Compound & Space group & System & Theory & Remark & Result & lab value \\
\hline
Mo$_{4}$SSe$_{3}$Te$_{4}$ & P3m1, trigonal & under biaxial strain of -0.8% in the (0001) plane & LDA & - & volume 22 Å³ per atom & - \\
PbCdPF & P4/nmm & - & optB88-vdW & doubtful & hole mass (harmonic mean over directions) 0.662 m_e & - \\
tetragonal germanium dioxide & - & applied [110]–[001] shear of +3.38% & PBEsol & without LO-TO splitting & top optical phonon 818 cm⁻¹ & unstrained GeO2 (rutile, P42/mnm): highest zone-centre phonon 870 cm⁻¹ (single crystal, nonpolarized backscattering Raman) \\
TiZrSiGe & Pmm2, orthorhombic & - & PBE & - & lattice constant a 3.774 Å; lattice constant b 7.521 Å; lattice constant c 4.879 Å; density 5.751 g/cm³; mean distance to the nearest neighbour 2.650 Å & - \\
PtNi3 & Pmmm & +2.4% uniaxial strain along [010] & PET-OMat-S (machine-learned potential) & - & volume 12 Å³ per atom & - \\
AlIn$_{2}$P$_{3}$ & P-3m1, trigonal & 33% unlike-species pairs, P3m1 ordering & LAK & doubtful: it includes the strain energy of another functional's geometry & energy of formation -0.1 eV per atom & - \\
Fe$_{2}$Rh$_{3}$LiO$_{8}$ & R3m, rhombohedral & - & PBE+U & - & volume 11 Å³ per atom & - \\
CSi2 & P3m1 & - & r²SCAN & - & density 2.956 g/cm³; mean distance to the nearest neighbour 1.959 Å; lattice constant a 3.218 Å; lattice constant c 8.541 Å; mean distance from the C site to its 4 nearest neighbours 1.934 Å & - \\